DFT results

With PBE+D3(BJ), we obtain for an atomically thin sheet of WMoS4 (C2/m) (layer number N = 1) a calculated minimum direct energy gap of 1.792 eV. In the lab, bulk WMoS4 (alloy, P63/mmc) shows a smallest direct gap of 1.85 eV (photoluminescence). With HSE06@PBE, we obtain for a (110) surface slab of potassium chloride (thickness ~9 Å, Cs replacing the outermost K atoms) a VBM depth below vacuum of 5.81 eV.